Simulation summary

crystal  symmetry  system  method  remark  highest Γ-point phonon frequency [cm^-1]  experiment
Al3AsSb2  #44  -  PBEsol  without LO-TO splitting  342  -
TiGeO4  #65  fixed HfGeO4 cell  LDA  without LO-TO splitting  702  -
NaGeAs  #156  -  PBEsol  without LO-TO splitting  268  -
Zn2SnGeSb4  #82  -  SevenNet-l3i5 (machine-learned potential)  without LO-TO splitting  185  -
ScRhPt2  #123  -  optB88-vdW  without LO-TO splitting  230  -
In3YSb2S6  #8  -  r2SCAN  without LO-TO splitting  269  -
ZrV5N6  #164  -  PBEsol  without LO-TO splitting  617  -
Cs2O8IBr  I-4m2  +1% biaxial strain in the (001) plane  r2SCAN  without LO-TO splitting  890  -
cubic HgTe  #216  under biaxial strain of -1.2% in the (001) plane  r2SCAN  without LO-TO splitting  105  HgTe (zinc blende, F-43m): highest zone-centre phonon 116 cm⁻¹ (film, 1.5 K, resonant Raman scattering)
ordered GaAs0.5Sb0.5  #8  [100] axis strained uniaxially by -3%  PET-OMat-S (machine-learned potential)  without LO-TO splitting  253  -
Hf5Co  #123  -  HSE06  without LO-TO splitting  175  -
SiO2  #72  -  r2SCAN  without LO-TO splitting  1230  SiO2 (rutile (stishovite), P42/mnm): highest zone-centre phonon 967 cm⁻¹ (Raman scattering)
V5Ru  #65  biaxially strained by +1.5% in the (100) plane, cell otherwise fixed  HSE06  without LO-TO splitting  302  -
Ti2Bi  I4/mmm  +2% biaxial strain in the (100) plane  PET-OMat-S (machine-learned potential)  without LO-TO splitting  259  -
WNi6Zn  #123  under biaxial strain of -1% in the (001) plane  HSE06  without LO-TO splitting  285  -
CsYO2  #194  -  PBEsol  without LO-TO splitting  490  -
LaHf2In3  #123  -  PBEsol  without LO-TO splitting  150  -
ordered Mg0.75Hg0.25Te  #215  [001] axis strained uniaxially by -1.5%  PET-OMat-S (machine-learned potential)  without LO-TO splitting  257  -
AgNi7  #123  -  PBEsol  without LO-TO splitting  293  -
Cd3Pt4Li  #139  -  r2SCAN  without LO-TO splitting  348  -
Sr2IrCuN2  #47  -  HSE06  without LO-TO splitting  872  -
zinc-blende CoN  -  -  AM05  without LO-TO splitting  644  -
KAsTe2  #160  -  PBEsol  without LO-TO splitting  188  -
MgMoO4  P21/c  -  HSE06  without LO-TO splitting  1042  -
Ba2LuAsO6  #225  -  r2SCAN  without LO-TO splitting  733  -
HfTiPd2Cu2Al2  #115  -  PET-MAD-S 1.6 (machine-learned potential)  without LO-TO splitting  307  -
inverse perovskite Sr3SnO  -  [001] axis strained uniaxially by +1.6%  MACE-MPA-0+D3(BJ) (machine-learned potential)  without LO-TO splitting  239  -
stannite-type Cu2HgSnTe4  -  sheared by +1.5% between the [110] and [001] axes  r2SCAN  without LO-TO splitting  187  -
Rb2CdF2Br2  #139  -  B3LYP+SOC  without LO-TO splitting  223  -
Pb2BiNbO6  #123  -  MACE-MPA-0 (machine-learned potential)  without LO-TO splitting  690  -
ZnO  F-43m  +1.2% uniaxial strain along [001]  HSE06  without LO-TO splitting  392  ZnO (P63mc): highest zone-centre phonon 552 cm⁻¹ (the silent B1 mode, at 10 K, by inelastic neutron scattering, on a single crystal)
Ca2Cu2Sn  #65  -  PET-OMat-S (machine-learned potential)  doubtful: it relaxed to a cell whose proportions differ from the given one's by over 8%; without LO-TO splitting  193  -